compound, space group, case, method, remark, result, measured
In2Ga2AlP5, "R3m, rhombohedral", at 1 GPa, DFT (PBE), -, a-axis length 4.003 Å; unit cell dimension c 49.20 Å; volumetric mass density 4.020 g/cm3; mean distance to the closest neighbouring atom 2.408 Å; shortest Ga–neighbor distance in the first coordination shell 2.366 Å; d_max from Ga to its first coordination shell 2.429 Å, -
Cu3GeO4, "Cm, monoclinic", at 6 GPa, rev-vdW-DF2, -, d_max from Ge to its first coordination shell 2.072 Å; change in cell volume -9.903 %, -
GaAl3AsSb3, "Cm, monoclinic", +2% biaxial strain in the (100) plane, DFT (PBEsol), -, a-axis length 14.01 Å; cell parameter along the b axis 4.358 Å; unit cell dimension c 7.539 Å; volumetric mass density 4.334 g/cm3; mean distance to the closest neighbouring atom 2.587 Å; shortest Al–neighbor distance in the first coordination shell 2.477 Å, -
titanium(IV) oxide, "P3_221, trigonal", +2.4% biaxial strain in the (0001) plane, HSE03, -, calculated energy gap 4.51 eV, TiO2 (TiO2(B)): band gap = 3.0 eV (n-type)
LaIr3Si2, "P6/mmm, hexagonal", -, r2SCAN meta-GGA, -, a-axis length 5.633 Å; unit cell dimension c 3.666 Å; volumetric mass density 12.72 g/cm3; mean distance to the closest neighbouring atom 2.584 Å; shortest Si–neighbor distance in the first coordination shell 2.450 Å; d_max from Si to its first coordination shell 2.450 Å, -
In2Ga3YN6, "P3m1, trigonal", -, DFT (PBEsol), -, hole effective mass (harmonic mean over directions) 0.362 m₀, -
TlI3, I4/mmm, -, PBEsol+D3(BJ), doubtful, N(E) within ~0.2 eV of EF 0.553 states/eV per atom; average Fermi velocity 7.502 10⁵ m/s, -
In2Ga2AlAs5, "R3m, rhombohedral", +3% biaxial strain in the (0001) plane, DFT (PBEsol), -, a-axis length 4.251 Å; unit cell dimension c 49.90 Å; volumetric mass density 4.916 g/cm3; mean distance to the closest neighbouring atom 2.518 Å; shortest As–neighbor distance in the first coordination shell 2.451 Å; d_max from As to its first coordination shell 2.639 Å, -
Pd7Se2, "P2_1/c, monoclinic", -3.6% biaxial strain in the (010) plane, DFT (PBEsol), -, volume per atom 15.0 Å³ per atom, unstrained Pd7Se2 (P21/c): volume = 15.45 Å³/atom (diffraction)
PtMoSe3Te, "P3m1, trigonal", -, rev-vdW-DF2, -, volumetric mass density 8.173 g/cm3; mean distance to the closest neighbouring atom 2.590 Å; a-axis length 3.488 Å; unit cell dimension c 12.64 Å; average Pt-site bond length (6 nearest neighbors) 2.555 Å, -
FePt3B4, "Cm, monoclinic", -, DFT (PBEsol), -, enthalpy of formation -0.05 eV per atom, -
wurtzite aluminum monophosphide, -, -, r²SCAN+D3(BJ), -, B0 93 GPa, AlP (F-43m): bulk modulus = 95 GPa
ZrTi3O8, C222, -, DFT (PBE), -, a-axis length 5.448 Å; cell parameter along the b axis 10.03 Å; unit cell dimension c 5.456 Å; volumetric mass density 4.042 g/cm3; mean distance to the closest neighbouring atom 1.956 Å; shortest Ti–neighbor distance in the first coordination shell 1.926 Å, -
Ba2TiSnO6, "P4/mmm, tetragonal", on the lattice of Pb2TiSnO6, DFT (PBEsol), -, mean distance to the closest neighbouring atom 2.136 Å; average Ba-site bond length (12 nearest neighbors) 2.830 Å, -
In3PSb2, "P3m1, trigonal", -, PET-MAD-S 1.6 (machine-learned potential), -, Voigt–Reuss–Hill shear modulus 22.15 GPa; VRH-averaged elastic modulus E 57.61 GPa; stiffness matrix element C11 80.15 GPa; stiffness matrix element C12 31.66 GPa; stiffness matrix element C13 29.64 GPa; stiffness matrix element C33 91.17 GPa, -
Mg2CdZnO4, "Cm, monoclinic", -, DFT (PBE), -, a-axis length 12.26 Å; cell parameter along the b axis 3.367 Å; unit cell dimension c 5.864 Å; volumetric mass density 4.521 g/cm3; mean distance to the closest neighbouring atom 2.021 Å; angle β between the conventional lattice vectors a and c 118.2 °, -